First-principles data

BaAg3(PO4)2 (P-1) by r2SCAN => density 5.64 g/cm³, formation energy ΔEcp relative to the most competing phases 32 meV per atom, cohesive energy of the solid 4.73 eV atom⁻¹
Ba4Co2Sc2O11 (Cm), pH: 7 by a Pourbaix diagram (r2SCAN+U, with tabulated energies of ions and oxides) => Pourbaix decomposition energy at pH 7 and 1.23 V 0.37 eV atom⁻¹, atomic fraction lost to dissolution or gas evolution at pH 7 and 1.23 V (excluding O and H) 50 %, volume of oxygen-bearing solid decomposition products relative to the original volume at 1.23 V and pH 7 0.4
LuHfTaB6 (P-6m2) by r2SCAN => enthalpy of formation -0.92 eV atom⁻¹
RbNiO (Cmcm) by r2SCAN => enthalpy of formation -1.02 eV atom⁻¹
NiPdF6 (R-3) by r2SCAN+U => volume 11.7 Å^3/atom
Cr3O4(OH)F (Cm), double counting: following, kelvin: 600 by PBEsol+DMFT at 600 K, paramagnetic => band gap of the paramagnetic state from DMFT 0.0 eV, DMFT long-time local moment along one axis in the paramagnetic state, maximum over sites 2.9 Bohr magnetons, maximum DMFT instantaneous local moment √⟨m_z²⟩ 3.02 Bohr magnetons
LiMnAuAl (F-43m), transition: Curie by PBE linear response, Monte Carlo => TC from linear-response Jij 856 K
anticotunnite Na2S by HSEsol => total magnetic moment per atom 0.00 μB/atom